DFT results

Crystal; Symmetry; System; Theory; Remark; Maximum zone-center phonon frequency (no LO-TO splitting) [cm⁻¹]; experimental value
orthorhombic Cd3Mg4O7 (cadmium magnesium oxide); Imm2, #44; -; SevenNet-0 (machine-learned potential); without LO-TO splitting; 546; -
hexagonal BN; P-6m2, #187; shear strain of +2.25% between the [1-100] and [0001] directions; DFT-LDA; "doubtful: differences from other cells or methods may come from unequal k-meshes, smearings or other settings; without LO-TO splitting"; 1391; unstrained BN (hexagonal, AA' stacking, P63/mmc): highest zone-centre phonon 1366 cm⁻¹ (Raman spectroscopy)
orthorhombic NaFeAsO4; Pnma, #62; -; DFT (PBE); "not the ground state; without LO-TO splitting"; 769; -
trigonal ordered NbS0.5Se1.5; P3m1, #156; -; GFN1-xTB (tight binding); without LO-TO splitting; 317; -
tetragonal Pb2TiSnO6 (lead titanium tin oxide); P4/mmm, #123; -; SevenNet-l3i5+D3(BJ) (machine-learned potential); without LO-TO splitting; 733; -
tetragonal FeNi intermetallic; P4/mmm, #123; with the lattice vectors of FePd; DFT (PBEsol); without LO-TO splitting; 186; -
tetragonal Cs2GeSnI6; P4/m, #83; -; PET-OMat-S (machine-learned potential); without LO-TO splitting; 110; -
orthorhombic HfSiO4; Cmmm, #65; -3% (001) biaxial strain; optB88-vdW; without LO-TO splitting; 929; unstrained HfSiO4 (I41/amd): highest zone-centre phonon 1022 cm⁻¹ (powder, Raman spectroscopy)